When monoclinic Ta2O5 in C2/m, No. 12 (uniaxial strain ε = -0.8% along [010]) is calculated with PBEsol, the computed smallest valence-to-conduction band gap at the same k-point is 3.325 eV. As measured, unstrained Ta2O5 (Amm2) has a band gap of 4.0 eV (powder, diffuse reflectance).
When monoclinic ZrSiO4 in P2, No. 3 (lattice parameters set to TiSiO4 values) is calculated with PBE, the computed smallest valence-to-conduction band gap at the same k-point is 5.055 eV.
When tetragonal KAg2PS4 in I-42m, No. 121 (under 6 GPa) is calculated with GW (G0W0 from PBE), the computed smallest valence-to-conduction band gap at the same k-point is 1.969 eV.
When 3C-SiC in F-43m is calculated with GW (G0W0 from PBE), the computed smallest valence-to-conduction band gap at the same k-point is 5.602 eV. As measured, it has a smallest direct gap of 6.0 eV (cubic, 300 K).
We ran r2SCAN on NbCoSn half-Heusler and found that its computed smallest valence-to-conduction band gap at the same k-point is 1.547 eV.
We ran PBE+D3(BJ) on tetragonal MgZn3O4 in I-42m, No. 121 and found that its computed smallest valence-to-conduction band gap at the same k-point is 1.370 eV. When Mg0.25Zn0.75O (alloy, wurtzite, P63mc) is measured, the band gap is 3.8 eV (film, 300 K, optical absorption).
When M'-YTaO4 in P2/c (+2% uniaxial strain along [001], other dimensions held) is calculated with PBEsol, the computed smallest valence-to-conduction band gap at the same k-point is 4.358 eV. In the lab, unstrained YTaO4 (C2/c) shows an optical gap of 5.0 eV (single crystal, absorption edge from Tauc plots of polarized transmittance).
We ran HSE06@PBE on rhombohedral Al2S3 in R-3c, No. 167 ((0001) biaxial strain, ε = +1%) and found that its computed smallest valence-to-conduction band gap at the same k-point is 3.740 eV. Experiment gives unstrained Al2S3 (P61) a band gap of 4.1 eV.
When monoclinic Rb2PNO6 in Pm, No. 6 is calculated with AM05, the computed smallest valence-to-conduction band gap at the same k-point is 3.040 eV.
We ran LDA on tetragonal Y3Si6N11 in P4bm, No. 100 and found that its computed smallest valence-to-conduction band gap at the same k-point is 2.952 eV.
When cubic MgAg6Cl8 in Fm-3m, No. 225 is calculated with PBEsol, the computed smallest valence-to-conduction band gap at the same k-point is 0.986 eV.
When orthorhombic MgCdZn2O4 in Amm2, No. 38 is calculated with GW (G0W0 from PBE), the computed smallest valence-to-conduction band gap at the same k-point is 1.743 eV.
When rhombohedral ScBN2 in R3m, No. 160 is calculated with r2SCAN, the computed smallest valence-to-conduction band gap at the same k-point is 3.026 eV.
We ran HSE06@PBE on monoclinic ZrO2 and found that its computed smallest valence-to-conduction band gap at the same k-point is 5.635 eV. Measurements on ZrO2 (P21/c) find a smallest direct gap of 5.3 eV (monoclinic, electron energy loss spectroscopy).
When monoclinic ZrCl4 in P2/c, No. 13 is calculated with PBEsol, the computed smallest valence-to-conduction band gap at the same k-point is 3.441 eV.
When Cd4Te3Se in P-43m (-3% biaxial strain in the (111) plane) is calculated with HSE06@PBE, the computed smallest valence-to-conduction band gap at the same k-point is 1.336 eV.
When trigonal HgMg2SeTe2 in P3m1, No. 156 ((0001) biaxial strain, ε = +1.2%) is calculated with PW91, the computed smallest valence-to-conduction band gap at the same k-point is 0.421 eV.
When GeHf2N4 in Pm is calculated with HSE06@PBE, the computed smallest valence-to-conduction band gap at the same k-point is 2.469 eV.
When orthorhombic RbAu2Br3 in Cmcm, No. 63 is calculated with PBE+D3, the computed smallest valence-to-conduction band gap at the same k-point is 1.365 eV.
When orthorhombic GeMoN2F4 in Amm2, No. 38 is calculated with HSE06, the computed smallest valence-to-conduction band gap at the same k-point is 3.994 eV.
We ran r2SCAN on orthorhombic Ba2Ta2O7 in Imma, No. 74 ((010) biaxial strain, ε = +0.75%) and found that its computed smallest valence-to-conduction band gap at the same k-point is 3.667 eV.
We ran HSE06@PBE on cubic Na2PtCl6 in Fm-3m, No. 225 and found that its computed smallest valence-to-conduction band gap at the same k-point is 2.995 eV.
When a sheet of SnPb3S2Se2 is calculated with HSE06, the computed smallest valence-to-conduction band gap at the same k-point is 2.100 eV.
When PbSnO2 in P4mm (+1% uniaxial strain along [110]) is calculated with HSE06@PBE, the computed smallest valence-to-conduction band gap at the same k-point is 2.478 eV.
We ran GW (G0W0 from PBE) on rock-salt GaN in Fm-3m, No. 225 and found that its computed smallest valence-to-conduction band gap at the same k-point is 3.561 eV. As measured, GaN (2H, P63mc) has a band gap of 3.39 eV (direct).
When orthorhombic SnGeO4 in Cmmm, No. 65 is calculated with HSE06, the computed smallest valence-to-conduction band gap at the same k-point is 2.022 eV.
We ran PBE on InAlO3 in P63/mmc and found that its computed smallest valence-to-conduction band gap at the same k-point is 2.471 eV.
When alpha-cristobalite SiO2 in P41212 (-1% biaxial strain in the (100) plane) is calculated with HSE06@PBE, the computed smallest valence-to-conduction band gap at the same k-point is 7.444 eV. As measured, unstrained SiO2 (P42/mnm) has an optical gap of 8.75 eV (single crystal, 290 K, optical absorption threshold).
When B20 RuSi is calculated with GW (G0W0 from PBE) (remark: doubtful: the step to a band edge, which was taken from another method's bands, may not hold here), the computed smallest valence-to-conduction band gap at the same k-point is 0.560 eV. In experiments on it, the band gap is 0.31 eV (activated resistivity).
We ran GLLB-SC on tetragonal Sr2TiSnO6 in I4/m, No. 87 (uniaxial strain ε = +1.5% along [001]) and found that its computed smallest valence-to-conduction band gap at the same k-point is 5.285 eV.
When tetragonal HfSnO4 in P-4m2, No. 115 is calculated with B3LYP, the computed smallest valence-to-conduction band gap at the same k-point is 3.717 eV.
We ran r²SCAN+D3(BJ) on rhombohedral SbI3 in R-3, No. 148 (under biaxial strain of +3% in the (0001) plane, other dimensions fixed) and found that its computed smallest valence-to-conduction band gap at the same k-point is 2.218 eV. Measurements on unstrained SbI3 (R-3) find a band gap of 2.3 eV.